MnPtTeSe in Pma2, orthorhombic, (2,2) superlattice by DFT (PBE) → near-Fermi-level density of states (DOS, window half-width ≈ 0.4 eV) 0.617 states/eV per atom, spin polarization P close to the Fermi level -12.54 %, maximum local spin moment 3.800 Bohr magnetons
rock-salt HfN in Fm$\bar{3}$m, cubic by r2SCAN meta-GGA → near-Fermi-level density of states (DOS, window half-width ≈ 0.4 eV) 0.292 states/eV per atom, VRH shear modulus G 167.9 GPa, Hill-averaged Young's modulus 420.8 GPa, stiffness matrix element C11 614.3 GPa, stiffness matrix element C12 118.1 GPa, stiffness matrix element C44 128.7 GPa; vs expt.: shear modulus 174 GPa (rock salt), Young's modulus 420 GPa (ceramic, 298 K, 5% porosity), C11 679 GPa (295 K, neutron scattering), C12 119 GPa (295 K, neutron scattering), C44 150 GPa (rock salt)
B$_{2}$S$_{2}$Te, isolated sheet by revPBE+D3(BJ) → near-Fermi-level density of states (DOS, window half-width ≈ 0.2 eV) 0.325 states/eV per atom
RbAu$_{3}$PBr in P3m1, trigonal by SevenNet-l3i5 (machine-learned potential) → stiffness matrix element C44 7.58 GPa, highest Γ-point phonon frequency of the simulation cell 309.6 cm^-1